{"formula": "D023 ZrAl3", "sg": "I4/mmm", "case": "Ga substituting for Al (site 2 of 3), 4.17% Ga", "xc": "PBE", "mean density of states in a window of roughly ±0.4 eV centred on EF [states/eV per atom]": 0.267}
{"formula": "(110)-oriented C surface", "sg": "#227", "case": "6.3 Å film, hydrogen-capped", "xc": "r²SCAN", "ionization potential [eV]": 3.35}
{"formula": "WGeSi", "sg": "#107", "case": "Sn_Ge defect, 1 in 9", "xc": "PBEsol", "mean density of states in a window of roughly ±0.4 eV centred on EF [states/eV per atom]": 0.202}
{"formula": "Cs2GeF6", "sg": "#225", "xc": "PBE", "heat of formation [eV/atom]": -2.77}
{"formula": "AgTa2Sb3", "sg": "#115", "case": "Mg_Ag defect, 1 in 4", "xc": "r²SCAN", "remark": "doubtful: it includes the strain energy of another functional's geometry", "energy of substitution [eV]": -0.56}
{"formula": "Janus PtSSe", "sg": "#156", "case": "two-dimensional crystal, 3 layers", "xc": "PBE+D3(BJ)", "cleavage energy Ecl [J m⁻²]": 0.74}
{"formula": "6H-CdI2", "sg": "#164", "case": "two-dimensional crystal, 4 layers", "xc": "r2SCAN+rVV10", "E_vac − E_CBM [eV]": 3.99}
{"formula": "VGe2Sb", "sg": "#160", "xc": "PET-MAD-S 1.6 (machine-learned potential)", "remark": "without LO-TO splitting", "highest phonon wavenumber at q = 0 (without LO–TO splitting) [cm^-1]": 256}
{"formula": "(110)-oriented BeAlB surface", "sg": "#216", "case": "5.2 Å film", "xc": "PBE+D3(BJ)", "remark": "doubtful: it includes the strain energy of another functional's geometry", "surface energy per unit area [J m⁻²]": 2.32}
{"formula": "(001)-oriented K2MgH2F2 surface", "sg": "#139", "case": "6.6 Å film", "xc": "HSE06@PBE", "theoretical bandgap [eV]": 4.35}
{"formula": "TiSiGe", "sg": "#43", "xc": "LDA", "average volume per atom [Å^3/atom]": 14.4}
{"formula": "Sb4S3Se3", "sg": "Pmc21", "xc": "HSE06@PBE", "theoretical lowest direct band-gap energy E_dir [eV]": 1.412, "observed": "Sb4S3Se3 (alloy, Pnma): band gap 1.33 eV (nanostructure, optical absorption)"}